compound	symmetry	case	theory	remark	result	lab value
Li3Al2GaS6	C2	-	PBE+D3(BJ)	-	enthalpy of formation -1.10 eV per atom	-
rhombohedral ordered Sn0.25Si0.75C	R3m, rhombohedral	-	HSE06@PBE	-	calculated E_gap 1.39 eV	-
trigonal Al2GaAs3	P3m1, trigonal	neutral As vacancy (next to 3 Al and 1 Ga), supercell size: 24 atoms, reference: pure elements	rSCAN	doubtful: it includes the strain energy of another functional's geometry	energy of formation 4.21 eV	-
trigonal SnTiSe4	P3m1, trigonal	neutral Se on the Sn site, supercell size: 24 atoms, reference: pure elements	LDA	doubtful: it includes the strain energy of another functional's geometry	energy of formation 1.31 eV	-
hexagonal ordered ZnS0.5Se0.5	P63mc, hexagonal	(10-10) face, 13.4 Å thick layer	LDA	doubtful: it includes the strain energy of another functional's geometry	surface formation energy 0.62 J m⁻²	-
monoclinic SnTiS2Se2	Cm, monoclinic	nanosheet, N = 2 layers	r2SCAN+D3(BJ)	-	avg. NN distance rNN 2.511 Å; height difference Δz between the highest and lowest atoms 9.040 Å; average layer spacing d_avg 6.053 Å	-
monoclinic aluminium chloride	C2/m, monoclinic	nanosheet, N = 2 layers	rSCAN	-	hole conductivity effective mass (directional harmonic mean) 1.818 m_0	-
antifluorite magnesium germanide	-	-	PET-OMat-S (machine-learned potential)	-	polycrystalline longitudinal sound velocity 5.730 km s⁻¹; vt (polycrystal) 3.482 km s⁻¹; Debye temperature ΘD from the average sound velocity 409.0 K	Debye temperature 492 K (single crystal, from elastic constants)
Sc6Se3Te2S4	-	sheet	PBE	-	EA 4.94 eV	-
trigonal ordered GaSe0.5S0.5	P3m1, trigonal	neutral S on the Se site (site 1 of 2), supercell of 32 atoms	PBE+D3	-	calculated largest gap near EF 1.180 eV; calculated energy gap between occupied and unoccupied states 1.180 eV	-
hexagonal Fe6ZrGe6	P6/mmm, hexagonal	-	PBEsol	-	magnetic moment 0.62 Bohr magnetons per atom	-
Ge2SbGaTe4Se	P3m1	Bi substituting for Sb, 1 in 4	rVV10	-	a-axis length 4.227 Å; unit-cell edge length c 16.91 Å; average distance from the impurity site to the 6 nearest atoms 3.168 Å; lattice volume change on a per-atom basis 0.682 %	-
Sn2SSe	P21/m	sheet, 2 layers	HSE03	-	calculated E_gap 1.11 eV	-
monoclinic InSc5N6	C2/m, monoclinic	(100) face, 9.6 Å thick layer	r2SCAN	-	surface formation energy 2.86 J m⁻²	-
I-copper tungsten sulfide	-	nanosheet, 1 ML	PBE	doubtful: it includes the strain energy of another functional's geometry	enthalpy of formation -0.47 eV per atom	-
GeAsSe	-	In-for-Ge substitution (site 2 of 2) in a sheet, 1 out of 8	LDA	-	ionisation energy 5.77 eV	-
rhombohedral ZnCdNCl	R3m, rhombohedral	(11-20) face, 3.5 Å thick layer	PBE+D3	doubtful: it includes the strain energy of another functional's geometry	surface formation energy 0.64 J m⁻²	-
orthorhombic FeMg3F8	Cmmm, orthorhombic	neutral F vacancy (site 3 of 3), supercell of 24 atoms	HSE06	-	calculated energy gap between occupied and unoccupied states 1.661 eV; net spin magnetisation per cell 7 μ_B; maximum site-projected spin moment 3.745 μ_B	-
NbSe2	R-3m	-	optB88-vdW	-	enthalpy of formation -0.83 eV per atom	-
MgZnSi2N4	P21	O substituting for N (site 2 of 4), 1 in 16	r2SCAN	-	substitution energy 0.27 eV	-
rhombohedral Bi3Se4	R-3m, rhombohedral	-	PET-MAD-S 1.6 (machine-learned potential)	doubtful: it includes the strain energy of another functional's geometry	enthalpy of formation -0.33 eV per atom	formation enthalpy -204.5 kJ/mol (powder, 298 K, EMF of concentration cells)
orthorhombic NiTaSi2	Pmn21, orthorhombic	(100) face, 4.1 Å thick layer	PBE	-	electron work function 4.37 eV	-
rhombohedral GeBi2Te4	R-3m, rhombohedral	nanosheet, 1 ML	LDA+SOC	-	ionisation energy 5.31 eV	-
Tl2SiF6	Fm-3m	-	PBEsol	-	a-axis length 8.413 Å	a = 8.6 Å (J1_1 (K2PtCl6 type), diffraction)